Calculated properties

We ran r2SCAN on Ni11Ir (space group P-3m1) (remark: the magnetic order is undecided) and found that its max. atomic moment is 0.87 μB, its volume magnetization μ_0M is 0.78 T, its absolute DOS spin polarization at E_F is 69 % and its E(lowest non-FM order) − E(FM) is 4 meV per magnetic atom.
We ran r2SCAN+U on Ni3NbO6 (space group Pbcn) and found that its max. atomic moment is 1.67 μB, its volume magnetization μ_0M is 0.00 T and its E(lowest non-FM order) − E(FM) is -36 meV per magnetic atom.
When Ca4MgIr3O14 (space group R-3m) is calculated with r2SCAN (remark: the magnetic order is undecided), the max. atomic moment is 0.63 μB, the volume magnetization μ_0M is 0.23 T, the absolute DOS spin polarization at E_F is 73 % and the E(lowest non-FM order) − E(FM) is 0.7 meV per magnetic atom.
We ran r2SCAN+rVV10 on Ba2MnAuTe2F3 (space group Cm) and found that its max. atomic moment is 4.31 μB, its volume magnetization μ_0M is 0.00 T, its absolute DOS spin polarization at E_F is 0.00 % and its E(lowest non-FM order) − E(FM) is -70.6 meV per magnetic atom.
When Ca2MnO4 (space group I41/acd) is calculated with r2SCAN+U, the max. atomic moment is 2.50 μB, the volume magnetization μ_0M is 0.00 T and the E(lowest non-FM order) − E(FM) is -34 meV per magnetic atom. Experiment gives it an ordered moment of 2.6 μB (for Mn, 1.5 K, neutron powder diffraction).
When CuO2 (space group Pbca) is calculated with r2SCAN+U, the max. atomic moment is 0.63 μB, the volume magnetization μ_0M is 0.00 T and the E(lowest non-FM order) − E(FM) is -38 meV per magnetic atom.
We ran r2SCAN+rVV10 on ZrRuF8 (space group Cccm) and found that its max. atomic moment is 1.06 μB, its volume magnetization μ_0M is 0.00 T and its E(lowest non-FM order) − E(FM) is -1 meV per magnetic atom.
We ran r2SCAN on MnAl2 (space group I4_1/amd) and found that its max. atomic moment is 3.01 μB, its volume magnetization μ_0M is 0.78 T, its absolute DOS spin polarization at E_F is 26 % and its E(lowest non-FM order) − E(FM) is 8 meV per magnetic atom.
We ran r2SCAN+U on NiOs2O6 (space group P42/mnm) (remark: the magnetic order is undecided) and found that its max. atomic moment is 1.67 μB, its volume magnetization μ_0M is 0.00 T and its E(lowest non-FM order) − E(FM) is -43 meV per magnetic atom.
We ran r2SCAN on Ga2IrO5 (space group R-3m) (remark: the magnetic order is undecided) and found that its max. atomic moment is 0.08 μB, its volume magnetization μ_0M is 0.02 T, its absolute DOS spin polarization at E_F is 0.00 % and its E(lowest non-FM order) − E(FM) is 1 meV per magnetic atom.
We ran r2SCAN on Ag2SiO5 (space group P1) (remark: the magnetic order is undecided) and found that its max. atomic moment is 0.57 μB, its volume magnetization μ_0M is 0.02 T, its absolute DOS spin polarization at E_F is 0.00 % and its E(lowest non-FM order) − E(FM) is -4 meV per magnetic atom.
When Zr9VO20 (space group P1) is calculated with HSE06, the max. atomic moment is 0.78 μB, the volume magnetization μ_0M is 0.03 T and the E(lowest non-FM order) − E(FM) is 0.0 meV per magnetic atom.
We ran r2SCAN on Ba5CAs2 (space group I4/m) and found that its max. atomic moment is 0.02 μB, its volume magnetization μ_0M is 0.01 T and its absolute DOS spin polarization at E_F is 18 %.
We ran r2SCAN on ScMgMn2Ge2 (space group P4mm) and found that its max. atomic moment is 3.47 μB, its volume magnetization μ_0M is 0.00 T, its absolute DOS spin polarization at E_F is 0.00 % and its E(lowest non-FM order) − E(FM) is -78.8 meV per magnetic atom.
When Li5Fe3(PO4)4 (space group P2_1/c) is calculated with r2SCAN+U (remark: the magnetic order is undecided), the max. atomic moment is 4.03 μB, the volume magnetization μ_0M is 0.20 T and the E(lowest non-FM order) − E(FM) is -5 meV per magnetic atom.
We ran r2SCAN+rVV10 on CoMnO3(OH) (space group Pm) and found that its max. atomic moment is 2.42 μB, its volume magnetization μ_0M is 0.00 T and its E(lowest non-FM order) − E(FM) is -34 meV per magnetic atom.
When Fe2Nb4O13 (space group P-1) is calculated with r2SCAN+U+rVV10, the max. atomic moment is 3.99 μB, the volume magnetization μ_0M is 0.00 T and the E(lowest non-FM order) − E(FM) is -13.3 meV per magnetic atom.
When MnSnVO6 (space group Pbcn) is calculated with r2SCAN+U+rVV10, the max. atomic moment is 2.56 μB, the volume magnetization μ_0M is 0.51 T and the E(lowest non-FM order) − E(FM) is 3 meV per magnetic atom.
When La3Hf4N3 (space group P312) is calculated with r2SCAN (remark: the magnetic order is undecided), the max. atomic moment is 0.24 μB, the volume magnetization μ_0M is 0.01 T, the absolute DOS spin polarization at E_F is 6 % and the E(lowest non-FM order) − E(FM) is 3 meV per magnetic atom.
When Sc2W (space group P4/nmm) is calculated with r2SCAN (remark: the magnetic order is undecided), the max. atomic moment is 0.61 μB, the volume magnetization μ_0M is 0.31 T, the absolute DOS spin polarization at E_F is 34 % and the E(lowest non-FM order) − E(FM) is 0.0 meV per magnetic atom.
When NbV5Zn2 (space group P-4m2) is calculated with r2SCAN (remark: the magnetic order is undecided), the max. atomic moment is 1.31 μB, the volume magnetization μ_0M is 0.00 T, the absolute DOS spin polarization at E_F is 0.00 % and the E(lowest non-FM order) − E(FM) is -29 meV per magnetic atom.
We ran r2SCAN on Fe2SiN3 (space group Cmc2_1) and found that its max. atomic moment is 3.25 μB, its volume magnetization μ_0M is 0.00 T, its absolute DOS spin polarization at E_F is 0.00 % and its E(lowest non-FM order) − E(FM) is -270 meV per magnetic atom.
We ran r2SCAN on NiPd6Ga (space group P4/mmm) and found that its max. atomic moment is 1.06 μB, its volume magnetization μ_0M is 0.00 T, its absolute DOS spin polarization at E_F is 0.00 % and its E(lowest non-FM order) − E(FM) is -25 meV per magnetic atom.
We ran r2SCAN+rVV10 on MnTiTe2 (space group C2/m) and found that its max. atomic moment is 4.22 μB, its volume magnetization μ_0M is 0.23 T, its absolute DOS spin polarization at E_F is 12 % and its E(lowest non-FM order) − E(FM) is -24 meV per magnetic atom.
We ran r2SCAN+U+rVV10 on MnFe3In4O12 (space group Pmma) and found that its max. atomic moment is 3.85 μB, its volume magnetization μ_0M is 0.00 T and its E(lowest non-FM order) − E(FM) is -185 meV per magnetic atom.
We ran r2SCAN on Ag2Zn3O4 (space group P3m1) (remark: the magnetic order is undecided) and found that its max. atomic moment is 0.32 μB, its volume magnetization μ_0M is 0.05 T, its absolute DOS spin polarization at E_F is 63 % and its E(lowest non-FM order) − E(FM) is 0.0 meV per magnetic atom.
We ran HSE06 on AgCo2O4 (space group P2/c) and found that its max. atomic moment is 1.02 μB, its volume magnetization μ_0M is 0.00 T and its E(lowest non-FM order) − E(FM) is -14 meV per magnetic atom.
When antiperovskite manganese copper nitride is calculated with r2SCAN (remark: the magnetic order is undecided), the max. atomic moment is 3.18 μB, the volume magnetization μ_0M is 2.04 T, the absolute DOS spin polarization at E_F is 6 % and the E(lowest non-FM order) − E(FM) is 2.3 meV per magnetic atom. In the lab, Mn3CuN (tetragonal, P4/mmm) shows an ordered moment of 2.85 μB (for Mn, Mn I and II sites, approximate).
When Cu3(BO3)2 (copper orthoborate) (space group C2/m) is calculated with r2SCAN+U, the max. atomic moment is 0.73 μB, the volume magnetization μ_0M is 0.00 T and the E(lowest non-FM order) − E(FM) is -15 meV per magnetic atom.
We ran r2SCAN on SrV3NSe4 (space group C2/m) and found that its max. atomic moment is 1.55 μB, its volume magnetization μ_0M is 0.00 T and its E(lowest non-FM order) − E(FM) is -17 meV per magnetic atom.
When CaMnN2 (space group P2_1/c) is calculated with r2SCAN, the max. atomic moment is 1.87 μB, the volume magnetization μ_0M is 0.00 T and the E(lowest non-FM order) − E(FM) is -92 meV per magnetic atom.
We ran r2SCAN+U on Cu2CrO5 (space group C2/m) (remark: the magnetic order is undecided) and found that its max. atomic moment is 0.62 μB, its volume magnetization μ_0M is 0.00 T and its E(lowest non-FM order) − E(FM) is -12 meV per magnetic atom.